DFT results

When trigonal In2NAs (P3m1) is calculated with PBEsol+SOC, the electronic density of states near the Fermi level (within about 0.4 eV) is 0.143 states/eV per atom.
We ran DFT (r2SCAN) on tetragonal ScMnNi2 (P4/mmm) and found that its electronic density of states near the Fermi level (within about 0.4 eV) is 0.539 states/eV per atom, its spin polarization near the Fermi level is -46.01 %, its largest normal-mode wavenumber at the simulation cell's Brillouin-zone center is 282.7 1/cm and its largest single-site spin moment (m_max) is 3.886 Bohr magnetons.
When cubic Si4GeC3 (P-43m) is calculated with HSE12s, the electronic density of states near the Fermi level (within about 0.4 eV) is 0.100 states/eV per atom and the energy relative to the composition-weighted average of SiC and SiGe in their F-43m forms is 459.2 meV atom⁻¹.
When orthorhombic Rh3Pd3Zn3InGa2 (Cmm2) (at 8 gigapascals) is calculated with WC, the electronic density of states near the Fermi level (within about 0.4 eV) is 0.338 states/eV per atom.
We ran r2SCAN+rVV10+SOC on orthorhombic Nb3MoW (Cmcm) and found that its electronic density of states near the Fermi level (within about 0.4 eV) is 0.836 states/eV per atom and its energy relative to the composition-weighted average of Nb3Mo2 and Nb3W2 in their I4/mmm forms is 1.817 meV atom⁻¹.
When orthorhombic ordered Ba2Sb0.25As0.75 (Amm2) is calculated with DFT (r2SCAN), the electronic density of states near the Fermi level (within about 0.4 eV) is 0.559 states/eV per atom, the largest normal-mode wavenumber at the simulation cell's Brillouin-zone center is 130.8 1/cm and the energy relative to the composition-weighted average of Ba2As and Ba2Sb in their I4/mmm forms is 8.186 meV atom⁻¹.
We ran MS-PBEl on hexagonal Sr2AgAu3Al6 (P-6m2) and found that its electronic density of states near the Fermi level (within about 0.4 eV) is 0.329 states/eV per atom and its energy relative to the composition-weighted average of SrAg2Al3 and SrAu2Al3 in their P6/mmm forms is -1.493 meV atom⁻¹.
When theta-MnN (I4/mmm) (+1.6% biaxial strain in the (001) plane) is calculated with WC, the electronic density of states near the Fermi level (within about 0.4 eV) is 0.431 states/eV per atom and the largest single-site spin moment (m_max) is 3.121 Bohr magnetons. When unstrained MnN (theta-MnN, tetragonally distorted NaCl type, I4/mmm) is measured, the ordered moment is 3.3 μB (for Mn, 300 K, neutron powder diffraction).
When orthorhombic Ti3Pb (Cmcm) is calculated with hybrid DFT (HSE06), the electronic density of states near the Fermi level (within about 0.4 eV) is 0.737 states/eV per atom and the largest normal-mode wavenumber at the simulation cell's Brillouin-zone center is 283.9 1/cm.
We ran DFT-PBEsol on monoclinic FeCoSn3Si (C2) and found that its electronic density of states near the Fermi level (within about 0.4 eV) is 0.752 states/eV per atom, its spin polarization near the Fermi level is -23.05 %, its modulus of rigidity (Hill average) is 66.31 GPa, its Young's modulus (Voigt–Reuss–Hill average) is 167.9 GPa, its largest normal-mode wavenumber at the simulation cell's Brillouin-zone center is 266.1 1/cm and its energy relative to the composition-weighted average of FeCoSn4 and FeCoSi4 in their I422 forms is 116.1 meV atom⁻¹.
When orthorhombic La2AuAg3 (Pmm2) is calculated with vdW-DF-cx, the electronic density of states near the Fermi level (within about 0.4 eV) is 0.754 states/eV per atom.
When SrNbP2O8 (C2/m) is calculated with DFT (r2SCAN), the electronic density of states near the Fermi level (within about 0.4 eV) is 0.369 states/eV per atom.
When monoclinic La6N2Se3S (C2) is calculated with r2SCAN-L, the electronic density of states near the Fermi level (within about 0.4 eV) is 0.449 states/eV per atom.
When orthorhombic Ca2MgAu (Cmmm) is calculated with DFT-PBEsol, the electronic density of states near the Fermi level (within about 0.4 eV) is 0.708 states/eV per atom.
When AlB2-type VB2 (P6/mmm) is calculated with BEEF-vdW, the electronic density of states near the Fermi level (within about 0.4 eV) is 0.412 states/eV per atom, the orientationally averaged unscreened plasma frequency is 5.936 eV, the ħω_p,ab is 5.625 eV, the ωp ∥ c is 6.514 eV, the orientation-averaged ρλ product is 7.244 10⁻¹⁶ Ω m² and the ρλ perpendicular to the c-axis is 7.861 10⁻¹⁶ Ω m².
When hexagonal Ca2Rh6GaSnGe2 (P-6m2) is calculated with DFT-PBEsol, the electronic density of states near the Fermi level (within about 0.4 eV) is 0.517 states/eV per atom and the largest normal-mode wavenumber at the simulation cell's Brillouin-zone center is 330.5 1/cm.
When trigonal Pb4S3SeTe4 (P3m1) is calculated with DFT (LDA), the electronic density of states near the Fermi level (within about 0.4 eV) is 0.842 states/eV per atom.
When orthorhombic HfV2Al2In2 (Imm2) is calculated with hybrid DFT (HSE06), the electronic density of states near the Fermi level (within about 0.4 eV) is 0.379 states/eV per atom, the modulus of rigidity (Hill average) is 66.81 GPa, the Young's modulus (Voigt–Reuss–Hill average) is 170.7 GPa, the largest normal-mode wavenumber at the simulation cell's Brillouin-zone center is 362.0 1/cm, the energy relative to the composition-weighted average of HfV2In4 and HfV2Al4 in their I4/mmm forms is 37.33 meV atom⁻¹ and the Poisson's ratio (Hill) is 0.278.
When orthorhombic Y2B3C (Imm2) is calculated with vdW-DF-cx, the electronic density of states near the Fermi level (within about 0.4 eV) is 0.233 states/eV per atom.
We ran AM05 on BaMn2Bi2O (P4/mmm) and found that its electronic density of states near the Fermi level (within about 0.4 eV) is 0.549 states/eV per atom and its largest single-site spin moment (m_max) is 3.345 Bohr magnetons.
We ran DFT (r2SCAN) on tetragonal La4Co3IrGe4 (I-42m) and found that its electronic density of states near the Fermi level (within about 0.4 eV) is 0.638 states/eV per atom, its spin polarization near the Fermi level is 6.22 %, its largest normal-mode wavenumber at the simulation cell's Brillouin-zone center is 234.4 1/cm, its largest single-site spin moment (m_max) is 1.080 Bohr magnetons and its energy relative to the composition-weighted average of LaCoGe and LaIrGe in their P4/nmm forms is 5.608 meV atom⁻¹.
We ran BEEF-vdW on V4C2As3P (Pm) and found that its electronic density of states near the Fermi level (within about 0.4 eV) is 0.619 states/eV per atom.
We ran DFT (LDA) on trigonal GeSn2 (P3m1) (uniaxial strain ε = +1.5% along [0001]) and found that its electronic density of states near the Fermi level (within about 0.4 eV) is 0.142 states/eV per atom.
When tetragonal LaLuScCu3 (I4/mmm) is calculated with N12, the electronic density of states near the Fermi level (within about 0.4 eV) is 0.864 states/eV per atom.